Computed values

Sc(NH3)2Cl3 (P-1, No. 2) by DFT-r2SCAN -> r2SCAN gap without the coupling 4.38 eV
PbAsO2F (Cmcm, No. 63) by DFT-r2SCAN -> r2SCAN gap without the coupling 2.66 eV
C8H9Cl2NO4 (P-1, No. 2) by DFT-r2SCAN -> r2SCAN gap without the coupling 1.53 eV
Rh3TlSnS2 (R-3m, No. 166) by DFT-r2SCAN -> r2SCAN gap without the coupling 0.18 eV
Ba2SnS4 (P21/m) by DFT-r2SCAN -> r2SCAN gap without the coupling 2.59 eV
PbZnUO5 (C2/c, No. 15) by DFT-r2SCAN -> r2SCAN gap without the coupling 2.11 eV
Ba2BiInO6 (Fm-3m, No. 225) by DFT-r2SCAN -> r2SCAN gap without the coupling 0.08 eV
platinum disulfide (R-3m, No. 166) by DFT-r2SCAN -> r2SCAN gap without the coupling 0.99 eV; vs experiment: PtS2 (P-3m1): band gap 0.7 eV (powder, quoted from Hulliger)
K2PtCl3F (Amm2, No. 38) by DFT-r2SCAN -> r2SCAN gap without the coupling 2.01 eV
Fr2SeF6 (P-3m1, No. 164) by DFT-r2SCAN -> r2SCAN gap without the coupling 4.53 eV
BaVO3(IO3) (P1) by DFT-r2SCAN -> r2SCAN gap without the coupling 2.99 eV
CeAg2S3 (Cmmm, No. 65) by DFT-r2SCAN -> r2SCAN gap without the coupling 0.08 eV
C15H17AuBrN5 (P-1, No. 2) by DFT-r2SCAN -> r2SCAN gap without the coupling 3.11 eV
TlCu2TaS4 (Ama2, No. 40) by DFT-r2SCAN -> r2SCAN gap without the coupling 1.99 eV
Fr4KBr5 (I4/m, No. 87) by DFT-r2SCAN -> r2SCAN gap without the coupling 4.48 eV
Na4SnSi2Se6 (C2, No. 5) by DFT-r2SCAN -> r2SCAN gap without the coupling 2.01 eV